TiBaAs2O8 [C2/m], neutral Ti-on-As antisite defect, 36 atoms per supercell | DSH | calculated largest eigenvalue gap in the neighborhood of the Fermi level 4.421 eV | calculated energy of the lowest unoccupied state relative to the highest occupied state 2.041 eV | total magnetization of the cell 1 μ_B | highest spin moment of any atom 0.735 μ_B
ordered Mg0.375Hg0.125Zn0.5Te [P3m1], Cu substituting for Zn (site 1 of 4), substitution level 1/12 | PBEsol | calculated largest eigenvalue gap in the neighborhood of the Fermi level 0.494 eV | calculated energy of the lowest unoccupied state relative to the highest occupied state 0.000 eV
TiAg2MgSe4 [I-4], neutral Ag-on-Ti antisite defect, 32 atoms per supercell | HSE06 | calculated largest eigenvalue gap in the neighborhood of the Fermi level 1.477 eV | calculated energy of the lowest unoccupied state relative to the highest occupied state 0.000 eV
Rh4InLiO8 [F-43m], neutral F interstitial, 28 atoms per supercell | HSE06 (remark: doubtful: a missing or small moment may come from starting with too little spin, or none) | calculated largest eigenvalue gap in the neighborhood of the Fermi level 1.977 eV | calculated energy of the lowest unoccupied state relative to the highest occupied state 0.000 eV
Al6InYN8 [Pm], neutral N-site vacancy (site 2 of 8), 32 atoms per supercell | HSE06 | calculated largest eigenvalue gap in the neighborhood of the Fermi level 1.874 eV | calculated energy of the lowest unoccupied state relative to the highest occupied state 0.347 eV | total magnetization of the cell 1 μ_B | highest spin moment of any atom 0.089 μ_B
silver thioarsenate (Ag3AsS4) [Pmn2_1] | HSE06 | calculated largest eigenvalue gap in the neighborhood of the Fermi level 1.652 eV | calculated energy of the lowest unoccupied state relative to the highest occupied state 1.652 eV
LaFBrI [R3m], S substituting for I, 1 in 7 | rVV10 (remark: doubtful: the moment doesn't fit the electron count, so bands are partly filled on this k-mesh) | calculated largest eigenvalue gap in the neighborhood of the Fermi level 2.724 eV | calculated energy of the lowest unoccupied state relative to the highest occupied state 0.000 eV
ZrSn3SSe7 [P1], neutral Se-on-Sn antisite (site 1 of 3), 24-atom cell | revPBE0 (remark: doubtful) | calculated largest eigenvalue gap in the neighborhood of the Fermi level 1.121 eV | calculated energy of the lowest unoccupied state relative to the highest occupied state 1.121 eV
VMg3O4 [P2/c], neutral vanadium-on-Mg antisite defect (site 2 of 3), 32 atoms per supercell | r2SCAN | calculated largest eigenvalue gap in the neighborhood of the Fermi level 1.695 eV | calculated energy of the lowest unoccupied state relative to the highest occupied state 1.695 eV
ramsdellite titanium dioxide, Au substituting for Ti, substitution level 1/8 | HSE06 | calculated largest eigenvalue gap in the neighborhood of the Fermi level 1.592 eV | calculated energy of the lowest unoccupied state relative to the highest occupied state 1.592 eV | total magnetization of the cell 1 μ_B | highest spin moment of any atom 0.387 μ_B [expt.: undoped TiO2 (phase not stated): band gap = 3.2 eV (bulk)]
barium cadmium pyrophosphate (BaCdP2O7) [P-1] | HISS | calculated largest eigenvalue gap in the neighborhood of the Fermi level 6.715 eV | calculated energy of the lowest unoccupied state relative to the highest occupied state 6.715 eV
magnesium sulfide (MgS) [P4_2/mnm], P substituting for S, substitution level 1/16 | DD-r²SCANH (remark: doubtful) | calculated largest eigenvalue gap in the neighborhood of the Fermi level 2.864 eV
SrCaPb2Te4 [P2/m] | HSE06 | calculated largest eigenvalue gap in the neighborhood of the Fermi level 2.077 eV | calculated energy of the lowest unoccupied state relative to the highest occupied state 2.077 eV
selenium monosulfide (SeS) [P2_12_12_1], Br substituting for S (site 2 of 2), substitution level 1/16 | LDA | calculated largest eigenvalue gap in the neighborhood of the Fermi level 0.310 eV | calculated energy of the lowest unoccupied state relative to the highest occupied state 0.310 eV
Be2CuGaTe4 [I-42m], I substituting for Te, 1 in 16 | optB86b-vdW | calculated largest eigenvalue gap in the neighborhood of the Fermi level 0.625 eV | calculated energy of the lowest unoccupied state relative to the highest occupied state 0.000 eV
Sn2BaO3 [Pca2_1] | LDA | calculated largest eigenvalue gap in the neighborhood of the Fermi level 1.525 eV | calculated energy of the lowest unoccupied state relative to the highest occupied state 1.525 eV
zinc orthovanadate (Zn3V2O8) [Cmce], Fe substituting for vanadium, substitution level 1/4 | mBEEF | calculated largest eigenvalue gap in the neighborhood of the Fermi level 1.107 eV | calculated energy of the lowest unoccupied state relative to the highest occupied state 1.107 eV [expt.: undoped Zn3V2O8 (Cmce): band gap = 2.96 eV (powder, UV-vis absorption edge with integrating sphere)]
BiSb5Se6Te3 [P1] | TASK | calculated largest eigenvalue gap in the neighborhood of the Fermi level 0.889 eV | calculated energy of the lowest unoccupied state relative to the highest occupied state 0.889 eV
Ce3Pt3Bi4 [I-43d] | M11 | calculated largest eigenvalue gap in the neighborhood of the Fermi level 5.376 eV | calculated energy of the lowest unoccupied state relative to the highest occupied state 5.376 eV [expt.: band gap = 0.01 eV (single crystal, approximate, twice the activation energy, above about 50 K, activated resistivity)]
δ-gallium selenide [P6_3mc] | DD-r²SCANH | calculated largest eigenvalue gap in the neighborhood of the Fermi level 2.199 eV | calculated energy of the lowest unoccupied state relative to the highest occupied state 2.199 eV [expt.: GaSe (P63mc): band gap = 2.3 eV (film, 3 layers, 77 K, scanning tunnelling spectroscopy)]
WSSe [P-6m2], Nb substituting for W (next to 6 S), 1 in 8 | LDA | calculated largest eigenvalue gap in the neighborhood of the Fermi level 0.729 eV | calculated energy of the lowest unoccupied state relative to the highest occupied state 0.000 eV [expt.: WSSe (P3m1): optical gap = 1.89 eV (film, 1 layer, 4 K, reflectance contrast and photoluminescence)]
Bi3SbSTe5 [Cm], neutral Cu interstitial, 30 atoms per supercell | r²SCAN+D3(BJ) | calculated largest eigenvalue gap in the neighborhood of the Fermi level 0.654 eV | calculated energy of the lowest unoccupied state relative to the highest occupied state 0.000 eV
ordered W0.5Mo0.5S0.5Se1.5 [Pmm2], P substituting for S, substitution level 1/8 | HSE06+D3(BJ) (remark: doubtful: the k-mesh, or the interpolation on it, may be too coarse) | calculated largest eigenvalue gap in the neighborhood of the Fermi level 0.885 eV | total magnetization of the cell 1 μ_B | highest spin moment of any atom 0.128 μ_B
orthorhombic CaGe2O5, Te substituting for Ge (6-fold site), substitution level 1/8 | SOGGA11-X | calculated largest eigenvalue gap in the neighborhood of the Fermi level 4.790 eV | calculated energy of the lowest unoccupied state relative to the highest occupied state 4.790 eV
ordered In0.875Al0.125P0.125As0.875 [Pmm2], neutral In-site vacancy (site 5 of 7), 32 atoms per supercell | r2SCAN | calculated largest eigenvalue gap in the neighborhood of the Fermi level 0.309 eV | calculated energy of the lowest unoccupied state relative to the highest occupied state 0.000 eV
HgAg2Se2 [P-1], Au substituting for Ag, substitution level 1/14 | DD-PBE0 | calculated largest eigenvalue gap in the neighborhood of the Fermi level 1.316 eV | calculated energy of the lowest unoccupied state relative to the highest occupied state 1.316 eV
CuKH2 [I-42d], Mg substituting for Cu, substitution level 1/8 | HSE06 | calculated largest eigenvalue gap in the neighborhood of the Fermi level 2.771 eV | calculated energy of the lowest unoccupied state relative to the highest occupied state 0.000 eV | highest spin moment of any atom 0.026 μ_B
tetragonal PbTiO3 [P4mm], V substituting for Ti, 25% V | GW (G₀W₀@r²SCAN) | calculated largest eigenvalue gap in the neighborhood of the Fermi level 2.071 eV | calculated energy of the lowest unoccupied state relative to the highest occupied state 2.071 eV
thortveitite-type scandium pyrogermanate, P substituting for Ge, substitution level 1/6 | r2SCAN | calculated largest eigenvalue gap in the neighborhood of the Fermi level 3.848 eV | calculated energy of the lowest unoccupied state relative to the highest occupied state 0.446 eV
ZnBa2Si2SO6 [P1], dopants on mutually distant sites | DD-r²SCANH | calculated largest eigenvalue gap in the neighborhood of the Fermi level 6.650 eV | calculated energy of the lowest unoccupied state relative to the highest occupied state 6.650 eV
Rb2SeF4Br2 [I4/mmm], neutral Se interstitial, 36-atom cell | HSE06 (remark: doubtful) | calculated largest eigenvalue gap in the neighborhood of the Fermi level 2.688 eV | calculated energy of the lowest unoccupied state relative to the highest occupied state 2.688 eV
V2SrP4O14 [P-1], Sb substituting for P (site 1 of 2), substitution level 1/8 | HISS (remark: doubtful) | calculated largest eigenvalue gap in the neighborhood of the Fermi level 3.532 eV